Computed values

- Li$_8$Sr$_8$Mg$_2$Ga$_8$Al$_{13}$SiN$_{31}$ (P1, No. 1): r2SCAN calculated bandgap 2.81 eV
- CrC7O5NHF2 (P-1): HSE06 calculated bandgap 4.61 eV
- SrCaSn$_6$ (R$\bar{3}$m, No. 166): HSE06 calculated bandgap 0.00 eV
- HfO$_2$ (Pca2$_1$, No. 29): HSE06 calculated bandgap 6.08 eV [experimental value: HfO2 (monoclinic, P21/c): band gap = 5.7 eV]
- BiAlS3 (P21/m): HSE06 calculated bandgap 2.80 eV
- CaCu$_2$O$_4$ (Ibam, No. 72): HSE06 calculated bandgap 2.41 eV
- CdS$_2$ (Pnnm, No. 58): G0W0 with spin-orbit coupling calculated bandgap 1.91 eV
- KAl$_6$O$_2$N$_5$ (P$\bar{4}$m2, No. 115): HSE06 calculated bandgap 4.90 eV
- LaSbI$_6$ (P1, No. 1): HSE06 calculated bandgap 2.84 eV
- Zn4B6O13 (I-43m): HSE06 calculated bandgap 5.44 eV [experimental value: band gap = 5.82 eV (powder, absorption spectroscopy)]
- Ga$_{13}$Sb$_{12}$Se$_{13}$ (P3, No. 143): HSE06 calculated bandgap 1.07 eV
- monoclinic MnGeO$_3$: HSE06 calculated bandgap 2.67 eV
- W4ReSi10 (I4/m): MS2 calculated bandgap 0.00 eV
- InGaN$_2$ (Pna2$_1$, No. 33): HSE06 calculated bandgap 1.72 eV [experimental value: In0.5Ga0.5N (alloy, wurtzite, P63mc): band gap = 1.75 eV (film, 295 K, optical absorption)]
- Sc$_3$BO$_6$ (Pnma, No. 62): HSE06 calculated bandgap 6.15 eV
- Ba7AgNb16O48 (Pm): r²SCANh calculated bandgap 1.51 eV
- Na$_2$Zr$_7$N$_{10}$ (C2/m, No. 12): r2SCAN calculated bandgap 1.71 eV
- Sc$_4$Cr$_5$MoO$_{24}$ (Cmm2, No. 35): HSE06 calculated bandgap 3.18 eV
- hexagonal Ge2Sb2Te5 (P-3m1): HSE06 calculated bandgap 0.56 eV [experimental value: optical gap = 0.5 eV (hexagonal)]
- TaNi$_2$Pd (P4/nmm, No. 129): r2SCAN calculated bandgap 0.00 eV
- Cs3BiO4 (Pnma): HSE06 calculated bandgap 3.61 eV
- KNaBaBi$_3$ReO$_{13}$ (P$\bar{3}$, No. 147): HSE06 calculated bandgap 2.70 eV
- Mg2Be17 (R-3m): HSE06 calculated bandgap 0.00 eV
- ZrW2O8 (P-1): HSE06 calculated bandgap 2.97 eV [experimental value: ZrW2O8 (P213): band gap = 4.0 eV]